DFT (r2SCAN) predicts that KC3 [P-3m1] has a volume of 18.7 Å³/atom.
r2SCAN+rVV10 gives Cs2ZnBr4 (cesium tetrabromozincate) [Pnma] a volume of 36.8 Å³/atom. When it is measured, the volume is 38.24 Å³/atom (diffraction).
r2SCAN+rVV10 gives ThAs2 [Pnma] a volume of 24.0 Å³/atom. Measurements on ThAs2 (P4/nmm) find a volume of 23.86 Å³/atom (diffraction).
DFT (r2SCAN) predicts that YBiCu2S4 [Pm] has a volume of 20.9 Å³/atom.
r2SCAN+D4 predicts that ZrTiSe4 [P2/m] has a volume of 24.2 Å³/atom. In experiments on it, the volume is 23.13 Å³/atom (diffraction).
DFT (r2SCAN) predicts that DyIr3Be2 [P6/mmm] has a volume of 14.3 Å³/atom.
DFT (PBE) gives Zr2Be [I4/mmm] a volume of 18.5 Å³/atom.
DFT (r2SCAN) gives Mg2Zn3Si4As9 [P1] (NSP calculation) a volume of 22.4 Å³/atom.
DFT (r2SCAN) predicts that Cs2BaSiO4 [P2_1/m] has a volume of 20.3 Å³/atom.
DFT (r2SCAN) gives Bi(CO3)F [P-6m2] a volume of 16.6 Å³/atom.
DFT (r2SCAN) predicts that plattnerite (lead dioxide) has a volume of 14.1 Å³/atom. Experiment gives it a volume of 13.88 Å³/atom (diffraction).
DFT (r2SCAN) predicts that K3AsO3 [P2_13] has a volume of 19.4 Å³/atom.
DFT (r2SCAN) predicts that La7Al [P4/mmm] has a volume of 33.9 Å³/atom.
hybrid DFT (HSE06) gives CsRb2BiF6 [Pmmm] a volume of 20.8 Å³/atom.
DFT (r2SCAN) gives Sr2CaPN [Ima2] a volume of 24.1 Å³/atom.
r2SCAN+rVV10 gives KSrSb [Pnma] a volume of 39.2 Å³/atom.
DFT (r2SCAN) predicts that SmThN2Cl [P3m1] has a volume of 20.0 Å³/atom.
DFT (r2SCAN) gives YbCu2Si2 [I4/mmm] a volume of 15.5 Å³/atom.
DFT (r2SCAN) gives PbSn(BO3)2 [R-3] a volume of 12.1 Å³/atom.
DFT (r2SCAN) gives YZrN2 [R-3m] a volume of 13.2 Å³/atom.
DFT (r2SCAN) gives BH (boron monohydride) [Fmmm] a volume of 7.2 Å³/atom.
r2SCAN+D4 gives MoAsTeSe [P-3m1] a volume of 23.8 Å³/atom.
DFT (r2SCAN) predicts that Sr3BeO4 [R-3c] has a volume of 14.6 Å³/atom.
r2SCAN+rVV10 gives PtSnSe [Pca21] a volume of 20.7 Å³/atom.
DFT (r2SCAN) gives Hf2Se (dihafnium selenide) [P6_3/mmc] a volume of 20.9 Å³/atom.
r2SCAN+rVV10 gives LaCuTeS [P2_1/c] a volume of 23.4 Å³/atom. Measurements on LaCuTeS (P21/c) find a volume of 23.46 Å³/atom (153 K, diffraction).
DFT (r2SCAN) predicts that chalcopyrite cadmium germanium phosphide has a volume of 22.4 Å³/atom. In the lab, it shows a volume of 22.15 Å³/atom (diffraction).
r2SCAN+rVV10 gives LuIn5P6S24 [C2] (NSP calculation) a volume of 24.2 Å³/atom.
DFT (r2SCAN) gives Li3IrGe [R3m] a volume of 13.8 Å³/atom.
r2SCAN+rVV10 gives PdTeSe [P3m1] a volume of 22.0 Å³/atom.
DFT (r2SCAN) predicts that KTaSiO5 [Cm] has a volume of 13.9 Å³/atom.
r2SCAN+rVV10 predicts that CsCuF4 [P4/mmm] (no spin) has a volume of 15.3 Å³/atom.